Calculated properties

Pu1 Ru1 [Pm-3m], uniaxial ε_[110] = +2.4%, ε_⊥ = 0 by PBEsol (remark: doubtful) -> average DOS within approximately ±0.2 eV of the Fermi level 2.530 states/eV per atom, mean magnitude of the group velocity on the Fermi surface 1.659 10⁵ m/s, spin polarization near the Fermi level 79.12 %, largest single-site spin moment (m_max) 4.463 μB, energy difference ΔE with respect to the unstrained lattice 5.233 meV per atom, uniaxial stress (tension positive) 3.653 GPa
Ga1 Mg4 Sn5 [P4/mmm] by SevenNet-0 (machine-learned potential) -> mean atomic volume 24.1 Å³/atom
Cu1 In1 Sn6 [R-3], -3.6% uniaxial strain parallel to [1-100] by r2SCAN (remark: doubtful) -> lattice parameter c 15.27 Å, calculated density 7.047 g/cm^3, average nearest-neighbor distance 2.707 Å, shortest Cu–X distance (X in the first shell) 2.610 Å, distance from Cu to its farthest first-shell neighbor 2.812 Å
Al3 Ge2 La2 Lu1 Ni1 [Amm2], +3% uniaxial strain parallel to [010] by PBEsol -> average DOS within approximately ±0.2 eV of the Fermi level 0.489 states/eV per atom, energy difference ΔE with respect to the unstrained lattice 2.806 meV per atom, uniaxial stress (tension positive) 1.446 GPa
Fe1 Ni4 Pt3 [Pmm2] by HSE06 (remark: doubtful) -> ΔH_f -0.31 eV/atom
C4 Hf1 Nb1 Ta1 W1 [Cm] by PET-OMat-S (machine-learned potential) -> mean atomic volume 11.4 Å³/atom
Np [P4/nmm], biaxial ε_∥ = +1%, (001) plane by CHGNet 0.3.0 (machine-learned potential) (remark: doubtful: it relaxed to a cell whose proportions differ from the given one's by over 8%) -> mean atomic volume 18.6 Å³/atom; vs experiment: unstrained Np (Pnma): volume 19.22 Å³/atom (diffraction)
Co2 Mg3 Y1 [P6/mmm] by optB86b-vdW -> mean atomic volume 18.2 Å³/atom